Calculated properties

HSE06 run on Al2CTe (space group P-4m2) finished: calculated band gap = 0.00 eV
r2SCAN run on CaNa2GeCl6 (space group R3), -1.5% biaxial strain in the (0001) plane finished: energy relative to the unstrained cell = 1.371 meV/atom, mean in-plane stress, positive in tension = -0.575 GPa
r2SCAN run on TiW2SiC4 (space group P3m1), +2% biaxial strain in the (0001) plane finished: strain normal to the (0001) plane = -1.855 %
rVV10 run on GeBi2Te4 (space group R-3m), -3.6% uniaxial strain along [1-100] finished: calculated smallest direct gap = 0.485 eV; vs experiment: unstrained GeBi2Te4 (R-3m): band gap 0.2 eV